Computed values

Calculations on hexagonal LiIO3 (under 5 GPa) with AM05 yield an atomic volume of 12 A^3/atom. When LiIO3 (P63) at ambient pressure is measured, the volume is 13.44 Å³/atom (diffraction).
With hybrid DFT (HSE06), we obtain for tetragonal Rb2MnGeS4 (I-42m) a D_calc of 3.350 g/cc, a mean nearest-neighbour distance of 2.525 Å, a lattice parameter a of 8.057 Å, a length of lattice vector c of 6.518 Å and an average distance from the Ge site to its 4 nearest neighbors of 2.237 Å.
With DFT-PBEsol, we obtain for tetragonal MnHg3Se4 (P-42m) an elastic constant C44 of 20.51 GPa, a largest atomic spin magnetic moment of 4.083 μB, a Poisson's ratio νH in the Hill approximation of 0.385, a longitudinal sound speed in the polycrystalline material of 3.076 km/s, an aggregate shear-wave velocity VS of 1.331 km/s and a θD from the mean sound velocity of 148.6 K.
With DFT-PBEsol, we obtain for tetragonal SrPtGa3 (I4mm) (under 5 GPa) (remark: without LO-TO splitting) a highest optical phonon frequency at Γ of 228 cm-1.
With DFT (LDA), we obtain for tetragonal ordered Mg0.5Zn0.5Pt (P4/mmm) a theoretical band-gap energy of 0.0 eV.
With optB88-vdW, we obtain for trigonal TiSTe (P-3m1) a density of electronic states g(E) within roughly 0.2 eV on either side of the Fermi level of 0.546 states/eV per atom.
With DFT (LDA), we obtain for Li2SiSe2S (Cc) a conduction-band effective mass of 0.42 m0.
Calculations on rhombohedral NiO (R-3m) with WC+U yield a largest atomic spin magnetic moment of 1.729 μB. Measurements on it find an ordered moment of 2 μB (rhombohedral, for Ni, neutron diffraction).
Calculations on monoclinic Rb2YScSeS3 (Pm) with SCAN (remark: doubtful: it includes the strain energy of another functional's geometry) yield a formation energy referenced to the P2/m phases of Rb2YScSe4 and Rb2YScS4 of 1.690 meV/atom.
Calculations on trigonal SrCa2O3 (P-3m1) (under 4 GPa) with DFT-PBEsol (remark: without LO-TO splitting) yield a highest optical phonon frequency at Γ of 511 cm-1.
With DFT (r2SCAN), we obtain for MnCuZn6 (P4/mmm) (-2% biaxial strain in the (001) plane) a net magnetic moment μ of 0.4 μB per atom.
With r2SCAN+rVV10, we obtain for monoclinic FeGa2S4 (C2/m) an atomic volume of 19 A^3/atom. As measured, FeGa2S4 (P-3m1) has a volume of 19.91 Å³/atom (diffraction).
With DFT (r2SCAN), we obtain for tetragonal Hf2RuPd (P4/mmm) a ρλ perpendicular to the c-axis of 11.19 10⁻¹⁶ Ω m² and a ρλ along the c-axis of 6.977 10⁻¹⁶ Ω m².
Calculations on A15 Mo3Ir with DFT-PBEsol yield an atomic volume of 15 A^3/atom.
Calculations on rhombohedral ordered Mg0.4Cd0.6S0.6Se0.4 (R3m) with AM05 (remark: doubtful: it includes the strain energy of another functional's geometry) yield a ΔHf of -0.9 eV/atom.
With DFT (r2SCAN), we obtain for CaCd2O3 (P-3m1) a D_calc of 6.480 g/cc, a mean nearest-neighbour distance of 2.369 Å, a lattice parameter a of 3.378 Å, a length of lattice vector c of 8.115 Å and an average distance from the Ca site to its 6 nearest neighbors of 2.366 Å.
With DFT-PBEsol, we obtain for rhombohedral NaBa2AgBr6 (R3) (under 1 GPa) a frequency of the lowest Γ-point optical mode (negative values denote imaginary frequencies) of 40.67 cm-1, an average high-frequency dielectric constant of 3.672, a long-wavelength index of refraction (isotropic average) of 1.916 and an extraordinary minus ordinary refractive index of -0.040.
Calculations on monoclinic Sb2Te2O7 (C2/m) with BEEF-vdW (remark: doubtful) yield a hole effective mass (harmonic mean over directions) of 1.221 m0.
Calculations on trigonal VMn3Ga2C2 (P3m1) with DFT (LDA) (remark: doubtful: it includes the strain energy of another functional's geometry) yield a ΔHf of -0.2 eV/atom.
Calculations on tetragonal Au2AgAl (P4/mmm) with PET-MAD-S 1.6 (machine-learned potential) yield a frequency of the lowest Γ-point optical mode (negative values denote imaginary frequencies) of 58.51 cm-1.
Calculations on tetragonal Si2CGe (I-42d) ((001) biaxial strain, ε = -2.25%) with r2SCAN0 yield a theoretical band-gap energy of 2.1 eV.
Calculations on GaAsS4 (I-4) (at 4.5 GPa) with DFT-PBEsol yield a low-frequency dielectric constant of 13.
With vdW-DF2, we obtain for orthorhombic ordered LaZnAl2Si0.5Ge0.5 (Amm2) a density of electronic states g(E) within roughly 0.4 eV on either side of the Fermi level of 0.504 states/eV per atom.
With hybrid DFT (HSE06), we obtain for hexagonal MoIr3 (P63/mmc) ((0001) biaxial strain, ε = -0.75%) an atomic volume of 14 A^3/atom. In experiments on unstrained MoIr3 (P63/mmc), the volume is 14.29 Å³/atom (diffraction).